First-principles data

Q: What does SevenNet-0+D3(BJ) (machine-learned potential) give for monoclinic BiSbSeTe₂ [P2₁/m] ((010)-plane biaxial strain: +0.8%) (remark: without LO-TO splitting)?
A: The highest phonon wavenumber at q = 0 (without LO–TO splitting) is 169 cm⁻¹.

Task: estimate the DFT (PBEsol) result for monoclinic GaScO₃ [Cm] (+5.4% shear deformation between [001] and [010]) (remark: doubtful).
Answer: hole conductivity effective mass (directional harmonic mean) 1.971 m₀

Q: What does DFT (PBEsol) give for a sheet of Re2S2SeTe?
A: The average DOS within approximately ±0.2 eV of the Fermi level is 0.247 states/eV per atom.

Q: What does LAK give for hexagonal YPtIn [P6̄2m] (remark: doubtful: it includes the strain energy of another functional's geometry)?
A: The formation energy is -1.10 eV/atom.

Q: What does DFT (PBEsol) give for monoclinic ordered In₀.₅Ga₀.₅AlO₃ [Cm] ((010)-plane biaxial strain: +3%)?
A: The largest O–ligand distance in the first coordination shell is 2.222 Å and the (010) out-of-plane strain is -1.569 %.

Q: What does DFT-LDA give for monoclinic ordered Cd₀.₅Zn₀.₅ClBr [Cm] ((100)-plane biaxial strain: +1%)?
A: The m_e* is 0.29 m₀.

Q: What does PET-OMAD-S (machine-learned potential) give for tetragonal KCu₂BN₂ [I4/mmm]?
A: The volume per atom is 11.6 Å3/atom.

Q: What does rSCAN give for HfO2 [P42/nmc] (+3% biaxial strain in the (001) plane)?
A: The volume per atom is 11.4 Å3/atom.
When unstrained HfO2 (P21/c) is measured, the volume is 11.53 Å³/atom (diffraction).

Task: estimate the r2SCAN meta-GGA result for hexagonal SrIn₂As₂ [P6₃/mmc] (ε = -3.6% along [112̄0], all other strain components zero) (remark: without LO-TO splitting).
Answer: highest phonon wavenumber at q = 0 (without LO–TO splitting) 219 cm⁻¹

Q: What does DFT (PBEsol) give for orthorhombic Pt₂NiAg₂Cu₇ [Pmmm] ((001)-plane biaxial strain: -1.2%) (remark: doubtful)?
A: The average DOS within approximately ±0.4 eV of the Fermi level is 0.470 states/eV per atom.

Task: estimate the PW91 result for B2 TiNi [Pm3̄m] (remark: doubtful).
Answer: mean Fermi speed 3.338 10⁵ m/s

Q: What does MACE-MPA-0 (machine-learned potential) give for trigonal InBP₂ [P3m1]?
A: The lowest Γ-point phonon frequency excluding acoustic modes (imaginary reported as negative) is 87.06 cm⁻¹.

Task: estimate the r2SCAN meta-GGA result for tetragonal NiCu₂Zn [P4/mmm] (+1.5% axial strain in the [001] direction).
Answer: average DOS within approximately ±0.2 eV of the Fermi level 0.273 states/eV per atom, total energy per atom referenced to zero strain 1.025 meV atom⁻¹ and uniaxial tensile stress (negative in compression) 1.884 GPa

Task: estimate the r2SCAN+rVV10 result for rhombohedral SrGeO₃ [R32].
Answer: volume per atom 12.6 Å3/atom
In experiments on SrGeO3 (C2/c), the volume is 15.91 Å³/atom (293 K, diffraction).

Q: What does DFT (PBEsol) give for tetragonal ordered PbHf₀.₅Ti₀.₅O₃ [P4/mmm] (at p = 3 GPa)?
A: The volume per atom is 12.8 Å3/atom.

Task: estimate the DFT (PBEsol) result for rhombohedral PbGe₃ [R3m].
Answer: crystal density 6.518 g/cc, mean distance to the closest neighbouring atom 2.534 Å, unit-cell parameter a 4.228 Å, unit-cell parameter c 20.99 Å and average distance from the Pb site to its 4 nearest neighbors 2.678 Å

Task: estimate the DFT (PBEsol) result for tetragonal LaVO₄ [I4₁/amd] ((100)-plane biaxial strain: +1%).
Answer: total energy per atom referenced to zero strain 2.383 meV atom⁻¹ and direction-averaged in-plane stress σ_ip (positive for tension) 2.745 GPa

Q: What does PBE+D3(BJ) give for rhombohedral Al₂NP [R3m] ((0001)-plane biaxial strain: -1.5%)?
A: The volume per atom is 14.5 Å3/atom.

Task: estimate the r2SCAN meta-GGA result for perovskite Sc₃AlN (constrained to the Sc₃InN lattice).
Answer: isotropic Poisson ratio (VRH) 0.170, speed of sound (longitudinal, polycrystalline) 8.059 km s⁻¹, polycrystalline shear wave velocity 5.082 km s⁻¹ and θ_D from elastic constants 637.9 K

Q: What does DFT (PBE) give for cubic CsKRuF₆ [F4̄3m]?
A: The net magnetization is 0.22 Bohr magnetons per atom.

Q: What does r2SCAN meta-GGA give for tetragonal NaGdO₂ [I4₁/amd]?
A: The computed band-gap energy is 3.92 eV.

Q: What does DFT (PBE) give for monoclinic InGaO₃ [Cm] ((001)-plane biaxial strain: +2.4%)?
A: The m_e* is 0.18 m₀.

Task: estimate the DFT (PBE) result for monoclinic HfV₃Si₃Ge [Pm].
Answer: formation energy -0.39 eV/atom

Task: estimate the DFT (PBEsol) result for ScCuOTe [Pmm2] (+2% biaxial strain in the (001) plane).
Answer: total energy per atom referenced to zero strain 8.522 meV atom⁻¹ and direction-averaged in-plane stress σ_ip (positive for tension) 3.875 GPa